Simulation summary

Within GGA-PBEsol, HfSnO4 (P-4m2) (at 10 GPa) is found to have a volume of 10.7 Å³/atom.
Experimentally, BaTiO3 (Amm2) has a volume of 12.87 Å³/atom (diffraction). Within rigid-ion Morse (force field), orthorhombic barium titanate (remark: doubtful) is found to have a volume of 12.8 Å³/atom.